Simulation summary

With r²SCAN+rVV10, we obtain for RhZrSbSe5 in P2/m a V/N of 24.9 A^3/atom. With r2SCAN, we obtain for Co3Rh5 in P-6m2 a K$_{0}$ of 247 GPa. Calculations on Mn3 O4 Sr1 in P6$_{3}$mc, no. 186 with r²SCAN+U yield an E$_{form}$ of -2.19 eV/atom. Calculations on Bi2 Fr2 Ra1 Sr1 in P$\bar{4}$m2, no. 115 with r²SCAN+rVV10 yield a V/N of 53.9 A^3/atom. With r²SCAN+rVV10, we obtain for Tl2TeO6 in P2/c a calculated band-gap energy of 0.24 eV. Calculations on C2 Co1 Fe1 Tb2 in P4$_{2}$/mcm, no. 132 with r2SCAN yield a transport spin polarization for the optimal current direction of 0.00 %, a largest altermagnetic band splitting of 0.00 eV, an avg. altermagnetic splitting ΔE$_{avg}$ of 0.000 eV and an altermagnetic (AM) stabilisation energy ΔE = min(E$_{non}$-AM) − min(E$_{AM}$) of -18.7 meV per magnetic atom. Calculations on the (21$\bar{3}$0) surface of D019 Fe$_{3}$Ga with r2SCAN yield an E$_{vac}$ − E$_{F}$ of 4.32 eV. Calculations on Nb1 O1 Sc3 in Pm$\bar{3}$m, no. 221 with r2SCAN yield a calculated band-gap energy of 0.00 eV. With r²SCAN+DMFT at 600 K with a fixed double counting, paramagnetic, we obtain for N1 Ti4 in Cmmm, no. 65 a gap in the paramagnetic DMFT spectral function of 0.0 eV, a mass renormalisation factor within DMFT of 1.17, a linear specific-heat coefficient γ (DMFT, per f.u.) of 6.5 mJ/(mol K²), a maximum root-mean-square z component of the instantaneous local moment in DMFT of 1.59 μ_B and a largest PM-state long-lived site magnetic moment along one axis calculated with DMFT of 0.11 μ_B. Calculations on Ag2 Tc1 Zn1 in P4/nmm, no. 129 (NSP calculation) with r2SCAN yield an E$_{form}$ of -0.03 eV/atom. Calculations on F1 O2 Te1 in Imm2, no. 44 with r2SCAN yield an E$_{form}$ of -1.32 eV/atom. With r2SCAN, we obtain for La1 Zn2 in Imma, no. 74 a V/N of 22.1 A^3/atom. Experiment gives La1 Zn2 (Imma) a volume of 23.00 Å³/atom (diffraction). With r2SCAN, we obtain for N2 Ta1 Ti2 in I4/mmm, no. 139 a V/N of 11.4 A^3/atom. With r2SCAN, we obtain for Pd1 Rh1 Zn2 in Fm$\bar{3}$m, no. 225 a density ρ of 10.43 g/cc, an energy relative to competing phases of 7 meV/atom, a cohesive energy of 3.68 eV/atom and an electronic density of states at the Fermi level N(E$_{F}$) of 0.24 per eV per atom. Calculations on MnRu in P-6m2 with r2SCAN yield a shear modulus of elasticity of 87 GPa and a Young's modulus of 225 GPa. With r2SCAN, we obtain for Al1 Na1 Pd2 in Fm$\bar{3}$m, no. 225 a density ρ of 7.19 g/cc, an energy relative to competing phases of 169 meV/atom, a cohesive energy of 3.67 eV/atom and an electronic density of states at the Fermi level N(E$_{F}$) of 0.42 per eV per atom.